First-principles data

| Compound | Symmetry | Functional | Result | observed |
|---|---|---|---|---|
| B2 zirconium cobalt | Pm-3m | DFT-PBE | Zr spin moment 0.08 μ_B; Co spin moment 1.03 μ_B | - |
| C15 ZrCo2 | - | optB88-vdW | Zr spin moment 0.00 μ_B; Co spin moment 0.00 μ_B | - |
| Zr-Au compound ZrAu2 | I4/mmm | MS2 | Zr spin moment 0.11 μ_B | - |
| L12 Zr3Al | - | vdW-DF-cx | Zr spin moment 0.00 μ_B | - |
| C15 ZrZn2 | - | r2SCAN+D4 | Zr spin moment 0.70 μ_B | - |
| C15 ZrFe2 | - | DFT-PBE | Zr spin moment 0.41 μ_B; Fe spin moment 1.89 μ_B | ordered moment = -0.32 μB (single crystal, for Zr, 4.2 K, polarized and unpolarized neutron diffraction), ordered moment = 2.11 μB (for Fe, leaving out a diffuse negative magnetisation, at 4.2 K, by polarised neutron diffraction, on a single crystal) |
| AuBe5-type ZrNi5 | F-43m | rev-vdW-DF2 | Zr spin moment 0.00 μ_B; Ni spin moment 0.00 μ_B | - |